[Boltzmann equation in r2SCAN+rVV10] ZnMg₂Te₃ (No. 9): ratio of the best direction's lattice thermal conductivity to the worst's at 300 K by the Boltzmann equation in r2SCAN = 1.13, lattice thermal conductivity in its worst direction at 300 K by the Boltzmann equation in r2SCAN = 9.45 W/(m K), mean width of the phonons, as a share of their frequency, at 300 K by the Boltzmann equation in r2SCAN = 0.95 %, mean lattice thermal conductivity at 300 K by the Boltzmann equation in r2SCAN = 9.98 W/(m K)
[hybrid DFT (HSE06)] KTb2CuSe4 (Cmcm): highest vibration at Γ, without the longitudinal shift, in HSE06 = 207 cm⁻¹, scattering efficiency of the strongest Raman line above 50 cm⁻¹ in HSE06 = 232.5 10⁻⁹ per cm and steradian, scattering efficiency of all the Raman lines above 50 cm⁻¹, longitudinal ones aside, in HSE06 = 1082.0 10⁻⁹ per cm and steradian, share of the strongest Raman line in the spectrum's area, in HSE06 = 21 %, frequency of the strongest Raman line in HSE06 = 167 cm⁻¹
[AMSET (on r2SCAN's bands)] Sr₂BaO₃ (No. 71), wavelength: 248, thickness: 2000, diameter: 80, bias: 5, gap: HSE06, bands: semilocal: mobility of electrons in the photodiode = 28.5 cm²/(V s), mobility of holes in the photodiode = 6.3 cm²/(V s)
[DFT (r2SCAN)] ThY₄N₄ (No. 87): volume = 17.1 Å³/atom
[DFT (r2SCAN)] CdRhSr (No. 14), (100) face: surface energy = 0.75 J/m2
[hybrid DFT (HSE06)] Cu2ZnSnTe2Se2 (C2): calculated least direct gap = 0.57 eV
[DFT (r2SCAN)] RuHfGe (No. 189): magnetic moment = 0.00 μB/atom
[r2SCAN+U, with HSE06's ε∞] CuNiV4O12 (C2): highest vibration at Γ, with the longitudinal shift = 1041 cm⁻¹, static birefringence = 0.92
[r2SCAN+rVV10] SnLi₂S₃ (No. 9): bulk modulus = 35 GPa
[r2SCAN+D4] ZrLiAs (No. 129): shear modulus = 60 GPa, Young's modulus = 149 GPa
[ensemble Monte Carlo (on r2SCAN's valleys corrected by HSE06)] sulvanite-type VCu₃Se₄: drift velocity of electrons at 20 kV/cm = 0.0425 10⁷ cm/s
[AMSET without the carriers' screening of phonons (r2SCAN's bands fitted to HSE06's, with spin-orbit coupling)] SnSb₂Te₄ (No. 166): Seebeck coefficient with 10¹⁹ holes per cm³ at 600 K by AMSET = 286 μV/K, rate at which polar phonons scatter holes in the pure crystal at 600 K = 39.1 per ps
[hybrid DFT (HSE06)] Mg2ZnS3 (Cc): calculated band gap = 4.12 eV
[DFT (r2SCAN)] Pt₂Y₅O₁₂ (No. 12), (101̄) face: surface energy = 1.29 J/m2
[DFT (r2SCAN)] WBaN₃ (No. 12), (111) face: ionization potential = 4.19 eV
[r2SCAN with the coupling to phonons] MgY₃N (No. 221): Sommerfeld coefficient γ in r2SCAN, with any correction for spin-orbit coupling = 9.13 mJ/(mol K²)
[a learned potential, harmonic, on a structure that the potential relaxed and DFT didn't] WMgBa₂O₆ (No. 225), element: Mg: lowest optical phonon at Γ (negative if imaginary) by a learned potential = 127 cm⁻¹, highest phonon at Γ without the LO shift by a learned potential = 823 cm⁻¹, lowest phonon among the waves that double the cell (negative if imaginary) by a learned potential = 82 cm⁻¹, most imaginary phonon (negative, or 0 if there is none) by a learned potential = 0 cm⁻¹, top of the phonon spectrum by a learned potential = 823 cm⁻¹, mean phonon frequency by a learned potential = 329 cm⁻¹ [expt.: highest zone-centre phonon 817 cm⁻¹ (ordered perovskite, nu1 mode of WO6 octahedron, Raman)]
[DFT (r2SCAN)] cubic SnNb₃: root-mean-square Fermi velocity = 2.59 10⁵ m/s, plasma frequency along a = 3.55 eV, plasma frequency along b = 3.55 eV, plasma frequency along c = 3.55 eV
[DFT (r2SCAN)] Al₈Mn₄Sc (No. 139), (101) face: surface energy = 1.68 J/m2
[r2SCAN+rVV10] BiNiSe (P213) (remark: the magnetic order is undecided): magnetic moment = 0.04 μB/atom
[DFT (r2SCAN)] Ni₅Si (No. 65), (001) face: surface energy = 2.47 J/m2
[G0W0 from r2SCAN] SnTl₂O₃ (No. 62): calculated excess of the least direct gap over the band gap by G0W0, before the exciton = 0.31 eV
[AMSET without the carriers' screening of phonons (r2SCAN's bands fitted to HSE06's, with spin-orbit coupling)] tetragonal InLiO₂: mobility of holes at 600 K by AMSET = 3 cm²/(V s), peak power factor with holes at 600 K by AMSET = 6.1 μW/(cm K²), Seebeck coefficient with 10¹⁹ holes per cm³ at 600 K by AMSET = 500 μV/K, peak figure of merit with holes at 600 K for an assumed lattice = 0.29, mobility of holes at 600 K by AMSET along the second-best axis = 4 cm²/(V s), rate at which polar phonons scatter holes in the pure crystal at 600 K = 475.8 per ps
[hybrid DFT (HSE06)] Cs₂U₃O₁₄Te₂ (No. 2): calculated band gap = 3.95 eV
[DFT (r2SCAN)] FeTb₃B₇ (No. 63): formation energy = -0.59 eV/atom
[DFT (r2SCAN)] InAu₂Ag₂ (No. 15), (113̄) face: work function = 4.53 eV
[DFT (r2SCAN)] Fe₄VTi₅ (No. 123): density = 6.42 g/cm³, energy above competing phases = 12 meV/atom, cohesive energy = 4.85 eV/atom, states at Fermi level = 0.46 per eV per atom
[DFT (r2SCAN)] NiUAs₂ (No. 129), (201) face (remark: perhaps lowered by a distortion): surface energy = 1.19 J/m2
[DFT (r2SCAN)] ZnH₃CPO₄ (No. 148): volume = 9.6 Å³/atom [expt.: volume 9.55 Å³/atom (296 K, diffraction)]
[DFT (r2SCAN)] L12 Ni₃Si: density = 8.17 g/cm³, energy above competing phases = -20 meV/atom, cohesive energy = 5.08 eV/atom, states at Fermi level = 0.51 per eV per atom [expt.: density 7.857 g/cm³ (X-ray)]
[DFT (r2SCAN)] V₂NaO₄ (No. 59): share of the positive part of the expansion at 300 K that modes with a negative Grüneisen parameter cancel, by r2SCAN = 4 %, mean linear thermal expansion at 300 K in the full quasi-harmonic approximation by r2SCAN = 14.6 10⁻⁶/K, thermoelastic relaxation strength at 300 K by r2SCAN = 12.52 parts per thousand
[hybrid DFT (HSE06)] GaZnAsS (No. 160), temperature: 300: lattice thermal conductivity along c at 300 K by the Boltzmann equation in HSE06 = 19.43 W/(m K)